DFT results

Hf2 S3 Se5 Zr2 (space group P3m1) by DFT (LDA) => computed minimum direct energy gap 0.849 eV
Au1 P1 Sr2 (space group R$\bar{3}$m) by sX-LDA => computed minimum direct energy gap 0.759 eV
La1 O4 Ta1 (space group I4$_1$/a), biaxial ε$_∥$ = +3.6%, (001) plane by DFT (r2SCAN) => computed minimum direct energy gap 5.160 eV
Ba2AuO2Cl (space group R-3m) by DFT (LDA) => computed minimum direct energy gap 2.251 eV
Cd1 S1 (space group R3m) by DSH => computed minimum direct energy gap 2.543 eV [experiment: Cd1 S1 (wurtzite, P63mc): band gap = 2.41 eV (300 K)]
Cu2SnS2Se (space group Cmc21) by hybrid DFT (HSE06) => computed minimum direct energy gap 0.610 eV
Ag1 Li1 O4 Rb2 Th1 (space group Cm) by PBEsol0+SOC => computed minimum direct energy gap 4.833 eV
Al4 As4 Ca1 Se1 (space group R3m) by evGW0@r2SCAN => computed minimum direct energy gap 2.274 eV
B2 Ga1 In1 N4 (space group Amm2) by DD-RSH-CAM => computed minimum direct energy gap 3.549 eV
In2Ga2PAs3 (space group R3m) by hybrid DFT (HSE06) => computed minimum direct energy gap 0.580 eV
β-cristobalite SiO$_2$ (space group I$\bar{4}$2d), -2% uniaxial strain parallel to [110] by DFT (LDA) => computed minimum direct energy gap 5.776 eV [experiment: unstrained SiO2 (P42/mnm): optical gap = 8.75 eV (single crystal, 290 K, optical absorption threshold)]
zincblende MgSe (space group F$\bar{4}$3m), +1.6% (001) biaxial strain, out-of-plane dimension fixed by hybrid DFT (HSE06) => computed minimum direct energy gap 3.467 eV [experiment: unstrained MgSe (zinc blende, F-43m): band gap = 4.05 eV (300 K)]
Cd2 Pb3 S2 Te3 (space group R3m), lattice parameters set to Cd$_2$Hg$_3$S$_2$Te$_3$ values by DFT (PBEsol) (remark: doubtful: the gap is so narrow that the bands may be crossed or inverted) => computed minimum direct energy gap 0.110 eV
Ga1 Na1 S1 Te1 (space group Cc), lattice parameters set to AgGaSTe values by RS-DDH => computed minimum direct energy gap 2.922 eV
Ca1 Mg2 P2 (space group P$\bar{3}$m1), -3.6% [0001] uniaxial strain, lateral dimensions fixed by DFT (PBEsol) => computed minimum direct energy gap 2.307 eV
In1 S1 (space group Pnnm), biaxial ε$_∥$ = -1.2%, (100) plane by r2SCANh (remark: doubtful: the result may owe much to the strain of another method's geometry) => computed minimum direct energy gap 2.747 eV [experiment: unstrained In1 S1 (orthorhombic, Pnnm): smallest direct gap = 2.58 eV (single crystal, 10 K, optical absorption)]
Cl2 Hg2 P1 (space group C2/m) by WC => computed minimum direct energy gap 2.153 eV
Ag2 S4 Sn1 Zn1 (space group I$\bar{4}$2m), biaxial ε$_∥$ = +1.5%, (001) plane by optB86b-vdW (remark: doubtful: the gap is so narrow that the bands may be crossed or inverted) => computed minimum direct energy gap 0.122 eV
Cu1 Na1 S1 (space group P$\bar{6}$m2) by hybrid DFT (HSE06) => computed minimum direct energy gap 1.482 eV
Ba1 O5 Sr4 (space group C2/m) by hybrid DFT (HSE06) => computed minimum direct energy gap 4.446 eV
ilmenite-type LiNbO$_3$, biaxial ε$_∥$ = +2%, (11$\bar{2}$0) plane by DFT (LDA) => computed minimum direct energy gap 3.970 eV [experiment: unstrained LiNbO3 (R3c): smallest direct gap = 4.12 eV (optical absorption)]
Hf2 S2 Se4 Sn1 (space group P3m1) by HSE06+D3(BJ) => computed minimum direct energy gap 2.140 eV
Si (space group C2/m), +2% uniaxial strain parallel to [100] by vdW-DF2 => computed minimum direct energy gap 0.884 eV [experiment: unstrained Si (Fd-3m): smallest direct gap = 3.4 eV (298 K, at Γ)]
Mg4 S3 Se2 Zn1 (space group R3m) by vdW-DF-cx => computed minimum direct energy gap 2.290 eV
Mo2 S1 Se1 Te2 (space group R3m) by r2SCAN+rVV10+SOC => computed minimum direct energy gap 0.896 eV
Bi1 S1 Sb1 Se1 Te1 (space group Cm), +2% (100) biaxial strain, out-of-plane dimension fixed by HSE06+D3(BJ) => computed minimum direct energy gap 0.661 eV
Hg1 Mg2 N2 (space group C2/m) by optB88-vdW => computed minimum direct energy gap 1.463 eV
Ge1 O2 (space group Ibam), 6 GPa by DD-RSH-CAM => computed minimum direct energy gap 6.706 eV [experiment: Ge1 O2 (rutile, P42/mnm) at ambient pressure: band gap = 4.68 eV]
Ag4Au2TaNbS8 (space group P-4m2), -3% biaxial strain in the (001) plane, other dimensions held by RS-DDH => computed minimum direct energy gap 2.918 eV
Ag1 O2 Sr1 (space group C2/m), +2.4% [001] uniaxial strain, lateral dimensions fixed by hybrid DFT (HSE06) => computed minimum direct energy gap 1.703 eV
Se4 Sr5 Te1 (space group Immm) by evGW@r2SCAN => computed minimum direct energy gap 3.834 eV
Br1 F2 Rb1 (space group P6$_3$/mmc) by rSCAN => computed minimum direct energy gap 3.307 eV